First-principles data

Q: What does HSE06 give for BiRuLa2O6 (R3, No. 146) (under an applied pressure of 2.5 GPa)?
A: The highest spin magnetic moment among all atomic sites is 0.825 μ_B.

Task: estimate the PBEsol result for RuNiCuAl3 (P3m1, No. 156).
Answer: ρ_0 × λ (∥ c) 9.672 10⁻¹⁶ Ω m²

Q: What does LDA give for Au4Ga4SSe7 (P3m1, No. 156)?
A: The electronic DOS in a window of about ±0.4 eV centered on the Fermi energy is 0.341 states/eV per atom.

Task: estimate the rSCAN result for AuBi3 (P4/mmm, No. 123) (remark: doubtful: it includes the strain energy of another functional's geometry).
Answer: E_f 0.16 eV/atom

Task: estimate the PBEsol result for Ti3TaSi8 (Cm).
Answer: lattice constant a 7.045 Å, b lattice parameter 7.164 Å, c-axis lattice parameter 6.953 Å, D_calc 5.372 g/cc, ⟨d_NN⟩ 2.492 Å and β (conventional cell) 104.7 deg

Task: estimate the LDA+SOC result for SrZrSi2 (Amm2, No. 38) (remark: doubtful: it includes the strain energy of another functional's geometry).
Answer: E_f -0.50 eV/atom

In experiments on unstrained NiCl2 (R-3m), the ordered moment is 2.11 μB (for Ni).
Q: What does LDA give for CdCl2-type NiCl2 ((0001) plane strained biaxially by +1%)?
A: The highest spin magnetic moment among all atomic sites is 1.357 μ_B, the E_strain is 1.574 meV per atom and the ⟨σ_∥⟩ (tension positive) is 1.389 GPa.

Q: What does PBE give for GaAlN2 (P3m1, No. 156) (-1.5% [0001] uniaxial strain)?
A: The theoretical minimum direct band gap is 2.823 eV.

Q: What does MACE-MPA-0+D3(BJ) (machine-learned potential) give for PbSrTi2O6 (P4mm, No. 99)?
A: The E_f is -2.95 eV/atom.

Task: estimate the SevenNet-l3i5 (machine-learned potential) result for BaRhAgAs2 (I-4m2, No. 119) ((001) plane strained biaxially by +3%).
Answer: E_strain 5.152 meV per atom and ⟨σ_∥⟩ (tension positive) 1.264 GPa

Task: estimate the PBE result for ZnGeAl (P4mm, No. 99).
Answer: electronic DOS in a window of about ±0.2 eV centered on the Fermi energy 0.400 states/eV per atom and average Fermi velocity 11.06 10⁵ m/s

Task: estimate the LDA result for Co2NiSi6 (P-3m1, No. 164).
Answer: electronic DOS in a window of about ±0.2 eV centered on the Fermi energy 0.220 states/eV per atom